Computed values

## Be2PN3 (space group Cmc21), +1.5% uniaxial strain along [001], other dimensions held
hybrid DFT (HSE06) results
computed bandgap energy: 6.29 eV

## V₂NbSi₂ (space group P4/mbm), with the lattice vectors of Ti₂NbSi₂
hybrid DFT (HSE06) results
computed bandgap energy: 0.00 eV

## Ti₄SnGeAs₂Te₄ (space group I-42m), at p = 1.5 GPa
HSE06+D3(BJ) results
computed bandgap energy: 0.00 eV

## CaZn₃Te₄ (space group P-4m2)
DD-r2SCANH results
computed bandgap energy: 2.49 eV

## CaSnPbTe₃ (space group Imm2)
GW (G₀W₀@r2SCAN) results
computed bandgap energy: 1.33 eV

## Lu2WMo (space group P4mm), on the lattice of Sc2WMo
r2SCAN+SOC results
computed bandgap energy: 0.00 eV

## KRb3SeTe (space group R3m)
RS-DDH results
computed bandgap energy: 3.56 eV

## CaZnP (space group C2/m), uniaxial strain ∥ [010]: +3%
HSE12s results
computed bandgap energy: 1.02 eV

## θ-Al₂O₃, (001) biaxial strain, ε_∥ = +2%, ε_⊥ = 0
DFT (LDA) results
computed bandgap energy: 4.43 eV
experiment: unstrained Al2O3 (θ, C2/m): band gap 7.4 eV

## Nb₂CSe₂ (space group C2/m)
HSE06+D3(BJ) results
computed bandgap energy: 0.00 eV

## InTaO₄ (space group Cmmm), uniaxial strain ∥ [100]: +2%
DD-RSH-CAM results
computed bandgap energy: 4.89 eV

## B20 NiSi
r2SCAN+rVV10 results
computed bandgap energy: 0.00 eV
experiment: NiSi (Pnma): band gap 0 eV (a metal, no gap)

## AlBrI₂ (space group Cm)
HSE06+D3 results
computed bandgap energy: 3.36 eV

## Cu₂CdGeSe₃Te (space group Cm), uniaxial strain ∥ [010]: +1%
evGW@r2SCAN results
remark: doubtful: the step to a band edge, which was taken from another method's bands, may not hold here
computed bandgap energy: 0.23 eV

## CuAlSSe (space group Cc)
DFT (LDA) results
computed bandgap energy: 1.59 eV

## ScIn3GaN5 (space group R3m), -2.25% biaxial strain in the (0001) plane
mTASK results
computed bandgap energy: 1.25 eV

## La3CuGe3 (space group Imm2)
DFT (PBEsol) results
computed bandgap energy: 0.00 eV

## K₂PdH₂ (space group I4/mmm)
DFT (PBEsol) results
computed bandgap energy: 0.84 eV

## Ta4FeCo (space group I422)
TM results
computed bandgap energy: 0.00 eV

## SrCaCu₂ (space group Fm-3m)
hybrid DFT (HSE06) results
computed bandgap energy: 0.00 eV

## In₃Al₄P₇ (space group R3m), with the lattice vectors of In₃Al₄As₇
vdW-DF-C09 results
computed bandgap energy: 1.14 eV

## WNb₂AlC₂ (space group P3m1)
DFT (PBEsol) results
computed bandgap energy: 0.00 eV

## YLuGa₂Te₆ (space group Cm)
DD-RSH-CAM results
computed bandgap energy: 1.33 eV

## Mg₂SSe (space group R-3m), ε_biax = -0.5% in the (0001) plane
evGW0@r2SCAN results
computed bandgap energy: 3.60 eV